Crystal & Symmetry & System & measured & Theory & Result \\
\hline
Mg$_{5}$Hg$_{2}$Se$_{7}$ & R3m, rhombohedral & - & - & r²SCAN & formation energy -1.1 eV/atom \\
In4GaP5 & I-4 & - & - & r²SCAN & lattice constant a 9.187 Å; lattice constant c 5.817 Å; density 4.626 g/cm³; mean distance to the nearest neighbour 2.462 Å \\
TiNb$_{2}$WCo$_{2}$ & I4mm, tetragonal & - & - & optB86b-vdW & computed band gap 0.0 eV \\
CuWO$_{3}$F$_{2}$ & P2$_{1}$/m, monoclinic & at 8 GPa & - & r²SCAN & largest spin moment on one atom 0.742 μB \\
SrCd$_{2}$Bi$_{2}$ & P$\bar{3}$m1, trigonal & - & - & LDA & computed band gap 0.0 eV \\
PdPtSe$_{2}$O$_{6}$ & P$\bar{1}$, triclinic & - & - & rSCAN & hole mass (harmonic mean over directions) 2.564 m_e \\
monoclinic SrBiO$_{3}$ & - & - & - & PBEsol & median energy of the optical transitions 2.882 eV \\
Co$_{2}$FeAl$_{4}$ & I4mm, tetragonal & - & - & r2SCAN+rVV10 & density of states within about 0.2 eV of the Fermi level 0.394 states/eV per atom; spin polarisation near the Fermi level -12.75 %; largest spin moment on one atom 2.695 μB \\
SrScAgTe$_{3}$ & Cmcm, orthorhombic & - & - & PBEsol & volume 28 Å³/atom \\
ZrFeC$_{2}$ & P4/nmm, tetragonal & - & - & rVV10 & lowest optical phonon at the zone centre (negative if imaginary) 113.0 cm⁻¹ \\
CuS$_{2}$O$_{7}$ & P$\bar{1}$, triclinic & at the lattice parameters of CdS$_{2}$O$_{7}$ & - & vdW-DF2 & largest spin moment on one atom 0.657 μB \\
GeC & P3m1, trigonal & at 10 GPa & - & WC & computed band gap 1.8 eV \\
Cs$_{2}$YScTe$_{4}$ & P$\bar{3}$m1, trigonal & - & - & PBEsol & formation energy -1.3 eV/atom \\
La$_{4}$Rh$_{2}$Cu$_{3}$Au & Cm, monoclinic & (001)-plane biaxial strain: -1% & - & PET-MAD-S 1.6 (machine-learned potential) & energy relative to the unstrained cell 0.872 meV/atom; mean in-plane stress, positive in tension -0.644 GPa \\
Pb$_{3}$Hg$_{2}$S$_{4}$Te & R3m, rhombohedral & - & - & PET-MAD-S 1.6 (machine-learned potential) & lowest optical phonon at the zone centre (negative if imaginary) -99.50 cm⁻¹ \\
AlB$_{3}$N$_{4}$ & Amm2, orthorhombic & - & - & GFN1-xTB (tight binding) & volume 8 Å³/atom \\
Pt$_{3}$Al & Pm$\bar{3}$m, cubic & +2% equibiaxial strain in (111), other strain components zero & - & HSEsol & density of states within about 0.2 eV of the Fermi level 0.524 states/eV per atom; mean Fermi velocity 5.232 10⁵ m/s \\
Fe$_{3}$Ni$_{5}$ & R$\bar{3}$m, rhombohedral & at 2.5 GPa & - & PBEsol & net magnetic moment 1.3 μB/atom \\
AuIn2SnBi & P3m1 & - & - & SCAN+rVV10 & formation energy -0.1 eV/atom \\
M-YNbO$_{4}$ & - & (010)-plane biaxial strain: -0.75% & - & CHGNet 0.3.0 (machine-learned potential) & energy relative to the unstrained cell 1.152 meV/atom; mean in-plane stress, positive in tension -1.987 GPa \\
CaNiAl$_{4}$Ge$_{2}$ & R$\bar{3}$m, rhombohedral & - & - & PET-OMat-S (machine-learned potential) & lowest optical phonon at the zone centre (negative if imaginary) 83.82 cm⁻¹ \\
Y$_{2}$RePt$_{3}$Si$_{4}$ & P$\bar{4}$m2, tetragonal & - & - & PBEsol & bulk modulus 177 GPa \\
Sc4Bi2SeS & I-4m2 & on the lattice of In4Bi2SeS & - & rev-vdW-DF2 & density of states within about 0.2 eV of the Fermi level 0.696 states/eV per atom \\
W4CuAgGa2 & Pm & - & - & PET-OMat-S (machine-learned potential) & lowest optical phonon at the zone centre (negative if imaginary) 40.66 cm⁻¹ \\
MnAl & Pm$\bar{3}$m, cubic & - & - & TM & net magnetic moment 1.0 μB/atom \\
ZrTi$_{7}$N$_{4}$ & Amm2, orthorhombic & +2.4% axial strain along [100] at fixed cross-section & - & PET-OMat-S (machine-learned potential) & energy relative to the unstrained cell 8.412 meV/atom; uniaxial stress, positive in tension 8.481 GPa \\
vacancy-ordered double perovskite cesium hexachloroplatinate(IV) & No. 225 & uniaxially strained by +0.8% along [110] & unstrained Cs2PtCl6 (Fm-3m): optical gap 2.16 eV (powder) & HSE06 & computed band gap 3.5 eV \\
Hf$_{3}$TaN & Pm$\bar{3}$m, cubic & - & - & PET-OMat-S (machine-learned potential) & bulk modulus 166 GPa \\
CrBiSe2 & R-3m & - & - & PBEsol & volume 24 Å³/atom \\
B$_{4}$N$_{2}$PSb & Cm, monoclinic & (100)-plane biaxial strain: -3% & - & LDA & density of states within about 0.2 eV of the Fermi level 0.103 states/eV per atom \\
Cu2ZnGeS2Se2 & P1 & - & Cu2ZnGeS2Se2 (alloy, I-4): band gap 1.69 eV (film, external quantum efficiency edge) & r²SCAN & computed band gap 0.7 eV \\
Ba3Fe2CuO8 & Pmmm & on the lattice of Sr3Fe2CuO8 & - & r²SCAN & mean distance to the nearest neighbour 2.070 Å; mean distance from the Ba site to its first shell of neighbours 2.705 Å \\